First-principles data

crystal, symmetry, system, functional, V/N [A^3/atom], measured
rhombohedral CdGaSbTe, "R3m, no. 160", -, optB88-vdW, 34, -
monoclinic La3YGePTe2, "Pm, no. 6", -, PET-OMat-S (machine-learned potential), 30, -
MoWPt10, C2/m, -, PET-OMAD-S (machine-learned potential), 15, -
ScZrRuCo, F-43m, -, DFT (LDA), 15, -
tetragonal BaPtZn2Sn, "I4mm, no. 107", -, MS0, 23, -
CdZrSeO6, P312, -, DFT (LDA), 12, -
normal spinel Mg2SnO4, -, -, PET-OMAD-S+D3(BJ) (machine-learned potential), 11, -
Rb2KInI3Br, Pm, -, PET-OMat-S (machine-learned potential), 47, -
triclinic HgGaBr4, "P-1, no. 2", at 3 GPa, r²SCAN+D3(BJ), 27, -
orthorhombic Sc3HfZr2Ru6, "Immm, no. 71", -, PET-OMat-S (machine-learned potential), 17, -
AgCuCdSnSe2S2, P1, -, DFT-HSE06, 25, -
tetragonal Cs2MgH4, "I4/mmm, no. 139", +1.2% biaxial strain in the (100) plane, DFT-PBEsol, 19, unstrained Cs2MgH4 (Pnma): volume 23.59 Å³/atom (diffraction)